## HgZn2SeTe2 (P3m1)
hybrid DFT (HSE06) results
calculated smallest direct gap: 0.495 eV
hole mass (harmonic mean over directions): 0.171 m_e

## rhombohedral In2Ga3AsBi4 (#160)
vdW-DF2 results
density of states within about 0.2 eV of the Fermi level: 0.247 states/eV per atom

## tetragonal Y2GaSi2 (#127)
PET-OMat-S (machine-learned potential) results
volume: 21 Å³/atom

## triclinic TlGaCl5F (#1)
BLYP results
formation energy: -1.0 eV/atom

## half-Heusler ScPtSb
DFT (PBEsol) results
bulk modulus: 126 GPa

## tetragonal IrCu2Ga (#123)
hybrid DFT (HSE06) results
bulk modulus: 187 GPa

## hexagonal NbVCN (#187)
DFT (PBEsol) results
remark: without LO-TO splitting
highest zone-center phonon: 653 cm-1

## cubic HfMnPtRh (#216)
DFT (r2SCAN) results
lowest optical phonon at the zone centre (negative if imaginary): 109.4 cm⁻¹

## tetragonal PbSiO4 (#113), in the unit cell of SnSiO4
DD-PBE0 results
calculated band gap: 3.0 eV

## hexagonal ZrAg3 (#194)
PET-MAD-S 1.6 (machine-learned potential) results
elastic constant C11: 94.68 GPa
elastic constant C12: 155.4 GPa
elastic constant C13: 73.95 GPa
elastic constant C33: 178.9 GPa
elastic constant C44: 35.00 GPa

## tetragonal LaTaPO (#129)
HSE03+SOC results
calculated band gap: 0.0 eV

## h-BN (P63/mmc)
r2SCAN0 results
calculated smallest direct gap: 7.109 eV
experimental value: BN (hexagonal (layered), P63/mmc): smallest direct gap = 6.42 eV (film, 300 K, photocurrent excitation spectroscopy)

## CsK2Ac3Te6 (C2/m)
DFT (PBEsol) results
formation energy: -1.4 eV/atom

## tetragonal Ga2Te5 (#87), +0.75% uniaxial deformation along [100]
hybrid DFT (HSE06) results
remark: without LO-TO splitting
highest zone-center phonon: 237 cm-1

## Ca2Au2AsP (P3m1)
DFT (PBEsol) results
density: 7.639 g/cm³
mean distance to the nearest neighbour: 2.704 Å
lattice constant a: 4.312 Å
lattice constant c: 7.830 Å
mean distance from the P site to its 3 nearest neighbours: 2.490 Å

## monoclinic ordered Cs0.25Rb0.25K0.5I (#10), at a pressure of 1 GPa
B1WC results
calculated band gap: 5.0 eV

## orthorhombic ordered In0.5Ga0.5BP2 (#38)
PET-MAD-S 1.6 (machine-learned potential) results
volume: 17 Å³/atom

## monoclinic Sr2Ca4TeSe2S3 (#5)
DFT (PBEsol) results
formation energy: -2.0 eV/atom

## orthorhombic MgTaCu2 (#47)
DFT (PBEsol) results
volume: 15 Å³/atom

## monoclinic ordered BeSiP0.5Sb1.5 (#5)
HSE12s results
calculated smallest direct gap: 1.220 eV

## AgC2N3 (Pnma), -3% uniaxial strain along [001]
hybrid DFT (HSE06) results
calculated band gap: 5.0 eV

## triclinic K2SnSe3 (#2), -0.5% biaxial strain parallel to (001)
DFT (r2SCAN) results
lowest optical phonon at the zone centre (negative if imaginary): 37.00 cm⁻¹
mean electronic relative permittivity: 4.175
long-wavelength refractive index (mean over directions): 2.043

## WNi2 (Immm)
DFT (PBEsol) results
volume: 12 Å³/atom

## rhombohedral ordered MgS0.8Se0.2 (#160)
HSE03 results
electron effective mass: 0.25 m_e

## Ag2MnPbTe4 (I-42m), on the lattice of Ag2HgPbTe4
PBEsol+DMFT results
calculated band gap: 0.0 eV

## hexagonal ordered In0.25Al0.75S (#186)
PET-MAD-S 1.6+D3(BJ) (machine-learned potential) results
volume: 23 Å³/atom

## rhombohedral La2PSe (#166)
hybrid DFT (HSE06) results
remark: doubtful: it includes the strain energy of another functional's geometry
formation energy: -2.1 eV/atom

## monoclinic Ga3AlPN3 (#6), +0.8% uniaxial deformation along [100]
DFT (PBEsol) results
remark: without LO-TO splitting
highest zone-center phonon: 617 cm-1

## monoclinic ordered Ta5Mo0.5W0.5 (#12), +1.5% biaxial strain parallel to (001)
PET-MAD-S 1.6 (machine-learned potential) results
energy relative to the unstrained cell: 4.964 meV/atom
mean in-plane stress, positive in tension: 2.997 GPa

## rhombohedral ordered Mg0.2Cd0.2Zn0.6Te (#160)
DFT (PBEsol) results
volume: 30 Å³/atom

## zircon-type HfSiO4, +2% biaxial strain parallel to (100)
DFT (LDA) results
volume: 11 Å³/atom
experimental value: unstrained HfSiO4 (I41/amd): volume = 10.73 Å³/atom (diffraction)

## hexagonal CaPt3Cu2 (#191)
DFT (PBEsol) results
bulk modulus: 162 GPa